Calculated properties

When Rb$_2$TeCl$_4$Br$_2$ in I4/mmm, #139 is calculated with optPBE-vdW, the theoretical minimum direct energy gap is 2.640 eV. We ran DFT-PBEsol on rutile VO2 in P42/mnm and found that its atomic volume is 9.6 Å3/atom. In experiments on it, the volume is 9.77 Å³/atom (diffraction). When SbS in P-3m1 (+0.5% biaxial strain in the (0001) plane) is calculated with r2SCAN+D3(BJ), the lattice constant a is 3.973 angstrom, the unit-cell parameter c is 22.53 angstrom, the theoretical density is 4.977 g/cm³, the average nearest-neighbor distance is 2.738 angstrom, the minimum first-shell distance around S is 2.671 angstrom and the longest center-to-vertex distance in the S coordination polyhedron is 2.903 angstrom. We ran DFT (r2SCAN) on copper germanium sulfide in Imm2, #44 (remark: doubtful: it includes the strain energy of another functional's geometry) and found that its E$_f$ is -0.42 eV atom⁻¹. As measured, Cu2GeS3 (Cc) has a formation enthalpy of -213.7 kJ/mol, or -0.3691 eV/atom (298 K, EMF). When Y$_3$Ni$_2$MnAl$_3$ in P$\bar{6}$2m, #189 (biaxial ε$_∥$ = -1.5%, (0001) plane) is calculated with DFT (r2SCAN), the density of electronic states g(E) within roughly 0.2 eV on either side of the Fermi level is 0.615 states/eV per atom, the spin polarization P close to the Fermi level is 15.25 % and the maximum atom-resolved spin moment is 3.189 Bohr magnetons. We ran DFT (r2SCAN) on In4Al2NSb5 in Pm and found that its density of electronic states g(E) within roughly 0.4 eV on either side of the Fermi level is 0.142 states/eV per atom. When MgAg2GeTe4 in Ama2 is calculated with PET-OMAD-S (machine-learned potential), the E$_f$ is -0.20 eV atom⁻¹. When gamma-CsPbI3 in Pnma is calculated with PET-MAD-S 1.6 (machine-learned potential), the K$_0$ is 13 GPa. Measurements on CsPbI3 (Pnma) find a bulk modulus of 27.7 GPa (orthorhombic Pnma, 298 K, synchrotron XRD). When MgBeHg$_4$S$_6$ in Cm, #8 is calculated with revTPSS (remark: doubtful: it includes the strain energy of another functional's geometry), the E$_f$ is -0.46 eV atom⁻¹. We ran rev-vdW-DF2 on cadmium oxide in P3$_2$21, #154 (at the lattice parameters of HgO) (remark: doubtful: a control may not isolate what it is meant to, or may not be quite as described) and found that its G$_H$ is 26.90 GPa, its Young's modulus E in the Hill approximation is 69.81 GPa, its stiffness matrix element C11 is 87.13 GPa, its stiffness matrix element C12 is 34.18 GPa, its stiffness matrix element C13 is 39.06 GPa and its stiffness matrix element C33 is 127.8 GPa. We ran DFT (r2SCAN) on PtNi$_7$ in P$\bar{6}$m2, #187 (biaxial ε$_∥$ = +1.2%, (0001) plane) and found that its net spin moment is 0.72 μ_B/atom. We ran DFT (r2SCAN) on MgCu$_2$GeSe$_4$ in I$\bar{4}$, #82 and found that its E$_f$ is -0.58 eV atom⁻¹. When Zn$_3$Hg$_4$STe$_6$ in R3m, #160 is calculated with Stillinger-Weber (force field) (remark: without LO-TO splitting), the highest Γ-point phonon frequency is 365 cm-1. When BaCaMnO$_4$ in I4mm, #107 is calculated with DFT (r2SCAN), the atomic volume is 13.2 Å3/atom. When In2SiO in I-42d is calculated with DFT (r2SCAN), the E$_f$ is -0.49 eV atom⁻¹. When Li$_2$TeI$_6$ in R$\bar{3}$, #148 is calculated with rVV10, the lowest optical phonon frequency at Γ (imaginary shown as negative) is 47.41 cm-1.